According to DFT (PBE), NiAs-type PtSn has a volume of 20.9 Å^3/atom. Experimentally, it has a volume of 19.78 Å³/atom (diffraction).
According to DFT (PBEsol), MoMn3Zn4 [P4/mmm, No. 123] has a volume of 13.2 Å^3/atom.
According to MACE-MPA-0 (machine-learned potential), Zr3Ag [Pm-3m, No. 221] (-0.5% biaxial strain in the (001) plane) has a volume of 21.3 Å^3/atom. As measured, unstrained Zr3Ag (P4/mmm) has a volume of 20.78 Å³/atom (diffraction).
At the PET-MAD-S 1.6 (machine-learned potential) level, Li2AgNbO4 [P-6m2, No. 187] (at 4 GPa) shows a volume of 12.3 Å^3/atom.